Computed values

DFT (r2SCAN) gives monoclinic Al6AsN3P2 [#6] (remark: doubtful: the gap is so narrow that the bands may be crossed or inverted) a calculated band gap of 0.1 eV.
DFT (r2SCAN) predicts that orthorhombic AuBaGa [#62] has a formation energy of -0.6 eV per atom.
hybrid DFT (HSE06) gives NbWIr6 [P-6m2] (1 + 1 superlattice) a calculated band gap of 0.0 eV.
DFT (r2SCAN) gives BaPdRuSi2 [I-4m2] a ρ_calc of 6.354 g/cm^3, a mean NN distance of 2.600 angstrom, a unit-cell edge length a of 4.128 angstrom, a lattice parameter c of 12.30 angstrom and an average distance between Si and its 4 nearest neighbours of 2.382 angstrom.
TM predicts that cubic CMg2 [#225] has an absorption edge at α = 10 μm⁻¹ of 2.257 eV, a reflectance at 589 nm of 32.90 %, an index of refraction at 589 nm of 3.673, an extinction coefficient k at 589 nm of 0.238, an index of refraction at 193 nm of 2.362 and an extinction coefficient k at 193 nm of 2.268.
hybrid DFT (HSE06) predicts that RbCs2Cu3P2 [R-3m] has a calculated band gap of 2.1 eV.
PET-OMat-S (machine-learned potential) gives monoclinic AsCsNaPZn2 [#6] ((2+2) SL) an incompressibility of 23 GPa.
DFT (r2SCAN) gives cubic CoGaMn2 [#216] (remark: doubtful: two programs disagree under PBEsol) an index of refraction at 589 nm of 3.047, an extinction coefficient k at 589 nm of 2.639 and an extinction coefficient k at 193 nm of 1.909.
hybrid DFT (HSE06) predicts that hexagonal AlOTi2 [#194] has a formation energy of -1.5 eV per atom.
DFT (r2SCAN) gives tetragonal FeIrLa2Pd2Sb4 [#99] ((1+1) SL) a formation energy of -0.8 eV per atom.
DFT (r2SCAN) gives cubic Nb3S [#223] a formation energy of -0.2 eV per atom.
MS0 predicts that tetragonal Mg4S2SeTe [#115] has a formation energy of -1.4 eV per atom.
Measurements on RuTe2 (Pa-3) find a band gap of 0.39 eV (single crystal, optical absorption). hybrid DFT (HSE06) gives cubic RuTe2 a calculated band gap of 0.7 eV.
DFT (PBEsol) gives trigonal C2CrMoNbTa [#156] ((1+1) SL) a formation energy of -0.3 eV per atom.
DFT (PBEsol) predicts that trigonal AgTe2Y [#164] has a Hill shear modulus of 22.80 GPa, a polycrystalline Young's modulus (Hill) of 60.47 GPa, a C11 of 86.32 GPa, a C12 of 41.12 GPa, a C13 of 42.48 GPa and a C33 of 97.80 GPa.
hybrid DFT (HSE06) predicts that ZrSnO4 [P-421m] (2 + 2 superlattice) has an electron effective mass m* of 0.63 m₀.